DFT results

Formula  Symmetry  Case  measured  Functional  Remark  Result
Pb2ZrTiO6  Pmm2, orthorhombic  -2.25% biaxial strain in the (001) plane, other dimensions held  -  SCAN  doubtful  hole effective mass (harmonic mean over directions) 0.482 m_e
MgZnO2  P-4m2  -1% biaxial strain in the (001) plane  -  DFT (PBE)  -  average volume per atom 12.2 Å^3/atom
W3Mo5N8  Cm, monoclinic  -1% biaxial strain in the (001) plane  -  DFT (PBEsol)  -  average volume per atom 9.8 Å^3/atom
B2AsSb  P-4m2, tetragonal  +2% biaxial strain in the (001) plane  -  hybrid DFT (HSE06)  -  calculated E_gap 1.23 eV
HgZn3S3Se  P3m1, trigonal  +2% uniaxial strain along [1-100]  -  Stillinger-Weber (force field)  -  elastic strain energy 2.282 meV per atom; axial stress under uniaxial loading (tensile positive) 1.690 GPa
CuZnH3  Pm-3m  at 12 GPa  -  DFT (PBEsol)  -  total DOS at the Fermi energy 0.219 states/eV per atom
anatase-type ZrO2  -  -2% biaxial strain in the (110) plane  unstrained ZrO2 (monoclinic, P21/c): smallest direct gap 5.3 eV (electron energy loss spectroscopy)  GW (G₀W₀@PBE)  -  calculated direct band gap 5.775 eV
NiAgCu2  P4/mmm, tetragonal  -  -  DFT (PBEsol)  doubtful: it includes the strain energy of another functional's geometry  ΔE_f 0.15 eV atom⁻¹
FeCo6Pt7  P4/mmm, tetragonal  -  -  DFT (PBE)  -  unit-cell edge length a 2.700 Å; lattice parameter c 26.14 Å; density ρ 15.47 g/cc; nearest-neighbor distance averaged over all atoms 2.668 Å; minimum first-shell coordination distance d_min of Pt 2.664 Å; longest Pt bond length in the first coordination shell 2.700 Å
In3GaN4  Cm, monoclinic  +2.4% biaxial strain in the (100) plane, other dimensions held  -  GFN1-xTB (tight binding)  -  elastic strain energy 10.28 meV per atom; direction-averaged in-plane stress σ_ip (positive for tension) 4.025 GPa
MgTa2O6  P42/mnm, tetragonal  -  optical gap 4.28 eV (at an unstated temperature, from the absorption edge in transmission, on a single crystal)  DFT (PBE)  -  calculated direct band gap 3.050 eV
Ti  I4/mmm, tetragonal  -  -  GFN1-xTB (tight binding)  -  ΔE relative to P6/mmm -31.41 meV per atom